Y2VCu3 (R-3m)
functional: PBEsol+DMFT
largest lasting moment of a d shell in the paramagnet: 2.882 μB
largest instantaneous moment of a d shell: 3.208 μB

cobalt distannide (#140), ε_[110] = +1.5%, uniaxial
functional: DFT-r2SCAN
remark: without LO-TO splitting
highest zone-center phonon: 224 cm-1

Ti3RuZnCd (#139)
functional: DFT-HSE06
volume: 16.0 Å³/atom

ordered Mg0.5Zn0.5Ga3 (#123)
functional: PET-OMat-S (machine-learned potential)
remark: without LO-TO splitting
highest zone-center phonon: 195 cm-1

PtTeBr2 (#11)
functional: HSEsol
theoretical smallest direct gap: 1.918 eV

ZrMoSe3Te (#156), [1-100]–[0001] shear strain: +3%
functional: rVV10
remark: without LO-TO splitting
highest zone-center phonon: 277 cm-1

IrAl7 (#65)
functional: DFT-PBEsol
bulk modulus: 119 GPa

V2Ru3In (#123)
functional: SG4
theoretical band gap: 0.00 eV

ZrIrBi (#216)
functional: DFT-HSE06
theoretical smallest direct gap: 0.929 eV

NaLiAgBi (#216)
functional: DFT (LDA)
formation energy: -0.33 eV/atom

InSbS3 (Cmc21)
functional: PBEsol+D3
theoretical smallest direct gap: 1.176 eV

ZrAuAl (#186), with the lattice vectors of ZrAuGa
functional: HSEsol
theoretical band gap: 0.00 eV

LiNi2Au9 (P-3m1), on the lattice of LiPd2Au9
functional: DFT-r2SCAN
lowest optical phonon at the zone centre (negative if imaginary): 30.06 cm⁻¹

Ca4PBiBrCl (P2/m)
functional: r2SCAN+D3(BJ)-ATM
volume: 28.8 Å³/atom

Zn3Se2Te (#21)
functional: GW (G0W0 from HSE06)
theoretical band gap: 1.44 eV

dihafnium silicide (#140), (001) plane strained biaxially by +2.4%, remaining dimensions unchanged
functional: BEEF-vdW
remark: without LO-TO splitting
highest zone-center phonon: 324 cm-1

Ti3RuAg4 (#123)
functional: DFT-PBEsol
magnetic moment: 0.06 μB/atom

MgCd2Te3 (#36), ε_[001] = -1.5%, uniaxial
functional: r2SCAN+D3(BJ)
energy relative to the unstrained cell: 1.269 meV/atom
uniaxial stress, positive in tension: -0.784 GPa

tellurium dioxide (#43)
functional: PET-MAD-S 1.6 (machine-learned potential)
volume: 15.9 Å³/atom
lab value: TeO2 (P41212): volume 14.66 Å³/atom (diffraction)

Ta2VCo3 (R-3m)
functional: r2SCAN+rVV10
remark: doubtful: it includes the strain energy of another functional's geometry
formation energy: -0.18 eV/atom

TaMoN2 (Cmc21)
functional: PET-OMAD-S (machine-learned potential)
shear modulus (Hill average): 178.9 GPa
Young's modulus (Hill average): 455.1 GPa
Poisson's ratio (Hill average): 0.272
longitudinal speed of sound in a polycrystal: 6.811 km/s
transverse speed of sound in a polycrystal: 3.812 km/s
elastic Debye temperature: 580.9 K

Ta5Nb3Pt2 (Amm2)
functional: MACE-MPA-0 (machine-learned potential)
volume: 17.7 Å³/atom

BaMgHg2Al2 (#164)
functional: PET-MAD-S 1.6 (machine-learned potential)
volume: 24.9 Å³/atom

NiAs-type titanium monosulfide, uniaxially strained by -3.6% along [1-100], zero transverse strain
functional: DFT-r2SCAN
density of states within about 0.2 eV of the Fermi level: 0.492 states/eV per atom
mean Fermi velocity: 2.863 10⁵ m/s
energy relative to the unstrained cell: 12.46 meV/atom
uniaxial stress, positive in tension: -8.393 GPa

dimanganese phosphide (#129), with the lattice vectors of Mn2As
functional: DFT-HSE06
lowest optical phonon at the zone centre (negative if imaginary): 95.60 cm⁻¹

TlHCl (#139)
functional: DFT-PBEsol
remark: doubtful: two programs disagree under PBEsol
volume: 27.8 Å³/atom

MgSn2Bi2 (#36)
functional: DFT-r2SCAN
formation energy: 0.03 eV/atom

HfW4VN6 (P3m1)
functional: PET-OMat-S (machine-learned potential)
remark: not the ground state
lowest optical phonon at the zone centre (negative if imaginary): 42.74 cm⁻¹

ZrCo2P2 (#139)
functional: SOGGA
magnetic moment: 0.19 μB/atom

BaSrPtZn (#160)
functional: DFT-PBEsol
elastic constant C33: 23.89 GPa
elastic constant C44: 5.02 GPa
Drude plasma energy (mean over directions): 2.456 eV
Drude plasma energy (in the basal plane): 2.463 eV
Drude plasma energy (along c): 2.441 eV
resistivity times mean free path, ρλ (mean over directions): 37.99 10⁻¹⁶ Ω m²

ZrTiVO (#71)
functional: DFT (LDA)
density of states within about 0.4 eV of the Fermi level: 0.829 states/eV per atom

Ca2LaTaO6 (#148), with the lattice vectors of Sr2LaTaO6
functional: GAM
lowest optical phonon at the zone centre (negative if imaginary): 80.87 cm⁻¹
mean electronic relative permittivity: 4.359
long-wavelength refractive index (mean over directions): 2.088
birefringence (extraordinary less ordinary index): -0.004